{"formula": "B1 NaBr", "xc": "DFT-PBE", "longitudinal speed of sound in a polycrystal [km/s]": 3.329, "transverse speed of sound in a polycrystal [km/s]": 1.905, "elastic Debye temperature [K]": 208.8, "experiment": "longitudinal speed of sound = 3.357 km/s (rock salt, 298 K, Hill average of single-crystal elastic constants, ultrasonic pulse), transverse speed of sound = 1.885 km/s (298 K), Debye temperature = 224 K (NaCl structure, 298 K, from elastic constants)"}